Simulation summary

monoclinic Al$_{5}$Ga$_{3}$As$_{8}$ (Cm), under uniaxial strain of +1.5% in the [001] direction; DFT (PBEsol); calculated band gap 0.9 eV
triclinic copper metavanadate (P-1), under uniaxial strain of +2% in the [001] direction; HSE06 hybrid DFT; lattice constant a 3.581 Å; lattice constant b 5.056 Å; lattice constant c 6.931 Å; density 3.627 g/cm³; mean distance to the nearest neighbour 1.719 Å; shortest distance from O to its first shell of neighbours 1.628 Å [experimental value: CuV2O6 (triclinic, P-1): a = 9.168, b = 3.543, c = 6.478 Å (crystal structure determination, on the paper's own axes)]